DFT results

GGA-PBEsol predicts that GeNi4Si3 in No. 6 (-0.75% uniaxial strain along [001]) has a calculated band gap of 0.00 eV.

r²SCAN gives zinc titanium oxide (ZnTiO3) in No. 33 (+3% biaxial strain in the (001) plane) a calculated band gap of 3.08 eV. In experiments on unstrained ZnTiO3 (R-3), the band gap is 3.06 eV.

r²SCAN gives Ge5Si4Sn in No. 82 (-0.5% uniaxial strain along [001]) a calculated smallest direct gap of 1.552 eV.

HSE06@PBE gives SrCdF4 in R-3m a calculated smallest direct gap of 6.682 eV.

GGA-PBE gives PbSSnTe in No. 8 (remark: doubtful: it includes the strain energy of another functional's geometry) an energy relative to the R3m order of -1.649 meV/atom.

PW91 predicts that MgCu2 intermetallic in No. 139 (+1.5% uniaxial strain along [100]) has a density of states within about 0.2 eV of the Fermi level of 0.324 states/eV per atom and a mean Fermi velocity of 10.35 10⁵ m/s.

GGA-PBEsol predicts that FeCo2Ni intermetallic in No. 187 has a lattice constant a of 2.452 Å, a lattice constant c of 8.085 Å, a density of 9.168 g/cm³ and a mean distance to the nearest neighbour of 2.448 Å.

GGA-PBEsol predicts that HfTi intermetallic in No. 5 has a formation energy of 0.02 eV per atom.

SevenNet-l3i5 (machine-learned potential) gives rutile O2Ti in No. 136 (+1.5% biaxial strain in the (001) plane, other dimensions held) (remark: without LO-TO splitting) a highest zone-center phonon of 728 cm⁻¹. Measurements on unstrained O2Ti (rutile, P42/mnm) find a highest zone-centre phonon of 826 cm⁻¹ (Raman).

GGA-PBE predicts that Al2AsSb in No. 115 has a volume of 26.7 Å³ per atom.

GGA-PBE gives lithium strontium aluminum fluoride (LiSrAlF6) in No. 149 a formation energy of -3.55 eV per atom.

PET-MAD-S 1.6 (machine-learned potential) predicts that TaWCN in Cm has a lowest optical phonon at the zone centre (negative if imaginary) of 167.7 cm⁻¹.

GGA-PBE gives CoZnTe2 in P3m1 a lattice constant a of 4.221 Å, a lattice constant c of 7.008 Å, a density of 5.828 g/cm³, a mean distance to the nearest neighbour of 2.575 Å, a shortest distance from Zn to its first shell of neighbours of 2.641 Å and a longest distance from Zn to its first shell of neighbours of 2.677 Å.

GGA-PBEsol gives GeSn2Te3 in No. 164 (+2% uniaxial strain along [0001]) a uniaxial stress, positive in tension of 1.061 GPa.

PBE+D3(BJ) predicts that Ga2SSe3Tl2 in No. 156 has a volume of 26.5 Å³ per atom.

GGA-PBEsol predicts that Co3Sn2S2 in R-3m (spins ferromagnetic) has a magnetic moment of 0.14 μB per atom. When Co3Sn2S2 (R-3m) is measured, the saturation moment per atom is 0.1314 μB (single crystal, magnetisation).